First-principles data

r2SCAN+U run on magnesium manganese orthosilicate (MgMnSiO4) (Pnma) finished: calculated energy band gap = 3.59 eV
HSE06 run on Ba4Ti3O10 (Fmm2) finished: calculated energy band gap = 3.87 eV
r2SCAN run on Si2Se (Cmcm) finished: calculated energy band gap = 0.14 eV
r2SCAN run on half-Heusler LuNiSb (F-43m) finished: calculated energy band gap = 0.31 eV
HSE06 run on KSn3As3 (Pnma) finished: calculated energy band gap = 0.84 eV
QSGW run on gallium(III) iodate (Ga(IO3)3) (P63) finished: calculated energy band gap = 6.96 eV; vs experiment: optical gap 3.94 eV (at an unstated temperature, by optical measurement)
r2SCAN+rVV10 run on Tl4CaCl6 (R-3c) finished: calculated energy band gap = 3.66 eV
r2SCAN run on Dy2InTe (Cmcm) (remark: 4f levels left out) finished: calculated energy band gap = 0.00 eV
HSE06 run on Sr2MgTeO6 (C2/m) finished: calculated energy band gap = 4.58 eV
HSE06 run on Sr4Zr3O10 (Pbca) finished: calculated energy band gap = 5.33 eV
HSE06 run on La7Cu16CoO32 (P1) finished: calculated energy band gap = 1.68 eV
r2SCAN run on TaIr (Pmma) finished: calculated energy band gap = 0.00 eV